When Hg2SnGeAs4 [I-42m] is calculated with HSE06 hybrid DFT, the V/N is 26.9 Å3/atom. We ran PET-OMAD-S (machine-learned potential) on Mo2TaNbC4 [Pmmm] and found that its V/N is 10.6 Å3/atom. When HfNbC2 [R-3m] (+1% biaxial strain in the (11-20) plane) is calculated with DFT-LDA, the V/N is 11.5 Å3/atom. We ran r2SCAN meta-GGA on ordered Cd0.25Hg0.75Te [R3m] (P = 2 GPa) and found that its V/N is 33.9 Å3/atom. When CdY2PbO6 [R3] is calculated with r2SCAN meta-GGA, the V/N is 14.4 Å3/atom. When RhGe2 [Fm-3m] is calculated with PET-OMAD-S (machine-learned potential), the V/N is 16.8 Å3/atom. We ran PET-OMat-S+D3(BJ) (machine-learned potential) on Bi4SOSe2Cl4 [Cm] (remark: doubtful: it relaxed to a cell whose proportions differ from the given one's by over 8%) and found that its V/N is 27.1 Å3/atom. When Au3AsTe4 [I-42m] ((001) biaxial strain, ε = +0.75%) is calculated with HSE06 hybrid DFT, the V/N is 30.6 Å3/atom. When Zn3Cd2Se3Te2 [R3m] ((11-20) biaxial strain, ε = +0.5%) is calculated with HISS+SOC, the V/N is 27.4 Å3/atom. When PbSWO6 [P3] is calculated with r2SCAN meta-GGA, the V/N is 14.7 Å3/atom. When LiAlS2 (lithium aluminum sulfide) [I-42d] is calculated with optPBE-vdW, the V/N is 20.1 Å3/atom. When PtSSe [C2/m] is calculated with PET-OMat-S+D3(BJ) (machine-learned potential), the V/N is 20.4 Å3/atom. When Ni5SiAs [P4/mmm] (-0.5% uniaxial strain along [001]) is calculated with r2SCAN meta-GGA, the V/N is 11.6 Å3/atom. We ran GGA-PBEsol on La3Zn2Ga [P4/mmm] and found that its V/N is 25.2 Å3/atom. When WC-type ZrS [P-6m2] (+2% biaxial strain in the (10-10) plane) is calculated with GGA-PBEsol, the V/N is 17.7 Å3/atom. In experiments on unstrained ZrS (P4/nmm), the volume is 19.88 Å³/atom (diffraction). When intermetallic CaIrGa3 [I4mm] is calculated with GGA-PBEsol, the V/N is 19.0 Å3/atom.